WP2 (No. 36) by DFT-PBEsol (remark: without LO-TO splitting) => top zone-centre optical mode 538 cm-1 [lab value: highest zone-centre phonon 550 cm⁻¹ (single crystal, Raman scattering)]
In3Al2P5 (No. 119), (001) in-plane biaxial strain of -1% by DFT-PBEsol (remark: without LO-TO splitting) => top zone-centre optical mode 430 cm-1
RbLaIn2Cl6 (No. 146), (10-10) in-plane biaxial strain of +1.6%, no out-of-plane cell relaxation by DFT-PBEsol (remark: without LO-TO splitting) => top zone-centre optical mode 237 cm-1
B6AlP5As2 (No. 160) by PET-OMat-S (machine-learned potential) (remark: without LO-TO splitting) => top zone-centre optical mode 774 cm-1